Compound; Space group; Case; Functional; Remark; Highest optical phonon frequency at Γ [cm⁻¹]; measured
tantalum nickel sulfide; Cmcm; (010)-plane biaxial strain: -0.5%; PET-OMAD-S+D3(BJ) (machine-learned potential); without LO-TO splitting; 415; unstrained Ta2NiS5 (orthorhombic layered, Cmcm): highest zone-centre phonon = 392.6 cm⁻¹ (single crystal, Raman spectroscopy)
pyrite-type MgTe2; Pa-3; +1.5% biaxial strain in the (111) plane, other dimensions held; PBE; without LO-TO splitting; 200; -
Sb2STe2; R3m; at 6 GPa; PET-OMat-S+D3(BJ) (machine-learned potential); without LO-TO splitting; 208; -
CsCl-type AuMg; -; +1.2% axial strain in the [001] direction; PBE; without LO-TO splitting; 189; -
rock-salt calcium sulfide; -; (111)-plane biaxial strain: +1.2%; PET-OMat-S (machine-learned potential); without LO-TO splitting; 209; unstrained CaS (Fm-3m): highest zone-centre phonon = 229 cm⁻¹ (single crystal, infrared reflection)
CuSnZn2O4; C2/m; -; SevenNet-l3i5 (machine-learned potential); without LO-TO splitting; 589; -
CaTi2Sn2; P4/nmm; -; SevenNet-0 (machine-learned potential); without LO-TO splitting; 265; -
PbGeAs2; R3m; -; PET-OMat-S+D3(BJ) (machine-learned potential); without LO-TO splitting; 281; -
Li2MnO2; P-3m1; -; PBEsol; without LO-TO splitting; 571; -
rock-salt cesium chloride; -; P = 3 GPa; PBE; without LO-TO splitting; 130; CsCl (Pm-3m): highest zone-centre phonon = 101 cm⁻¹ (film, far-infrared transmission)
L12 TaIr3; -; (001)-plane biaxial strain: +0.75%; CHGNet 0.3.0 (machine-learned potential); without LO-TO splitting; 102; -
Pb2ZrNbO6; I4mm; -; SevenNet-l3i5 (machine-learned potential); without LO-TO splitting; 709; -
Cd2AsCl; P3m1; -; SevenNet-0 (machine-learned potential); without LO-TO splitting; 201; -
hcp tin; P63/mmc; P = 1.5 GPa; PBE; without LO-TO splitting; 108; Sn (beta-Sn, body-centred tetragonal, I41/amd) at ambient pressure: highest zone-centre phonon = 125.1 cm⁻¹ (300 K, Raman scattering)
Cd7Si; P4/mmm; -; PBEsol; without LO-TO splitting; 145; -
ordered Mg0.2Zn0.8O; C2/m; under biaxial strain of -1.5% in the (001) plane, other dimensions fixed; r2SCAN; without LO-TO splitting; 547; -
Fe4Pd2PtNi; C2/m; -; EAM (force field); without LO-TO splitting; 268; -
IrNi3; Pmm2; -; MACE-MPA-0 (machine-learned potential); without LO-TO splitting; 248; -
TaNbCN; Pmm2; (010)-plane biaxial strain: +2.4%; r2SCAN; without LO-TO splitting; 598; -
2H-silver gallium oxide; -; (0001)-plane biaxial strain: -2.4%; PBE; without LO-TO splitting; 665; unstrained AgGaO2 (3-layer polytype, R-3m): highest zone-centre phonon = 674 cm⁻¹ (powder, Raman)
Cu3NbSe3S; R3m; -; PET-OMat-S (machine-learned potential); without LO-TO splitting; 400; -
Mg2ScTa; Pmm2; -; PET-OMat-S (machine-learned potential); without LO-TO splitting; 305; -
platinum diselenide; -; two-dimensional crystal, in-plane εxx = εyy = +2%; SevenNet-0 (machine-learned potential); without LO-TO splitting; 163; -
ferroelectric lithium tantalate; R3c; -; LDA; without LO-TO splitting; 925; -
Au2Ga; I4/mmm; -; PBEsol; without LO-TO splitting; 130; -
GeSnO4; Cmmm; -; rigid-ion Morse (force field); without LO-TO splitting; 917; -
WSSe; -; sheet, +1% biaxial strain in its plane; PET-OMat-S (machine-learned potential); without LO-TO splitting; 407; -
Al4TeSeS2; P3m1; (0001)-plane biaxial strain: +1%; SevenNet-l3i5+D3(BJ) (machine-learned potential); without LO-TO splitting; 515; -
LuScFe4O8; C2/m; -; PET-OMat-S (machine-learned potential); "not the ground state; without LO-TO splitting"; 643; -
InS; -; sheet, on the lattice of InSe; PET-OMAD-S+D3(BJ) (machine-learned potential); without LO-TO splitting; 271; -
Y2ScInN4; I4/mmm; -; PBE; without LO-TO splitting; 501; -
Cs4BiTaCl12; P-3m1; -; PET-MAD-S 1.6+D3(BJ) (machine-learned potential); without LO-TO splitting; 366; -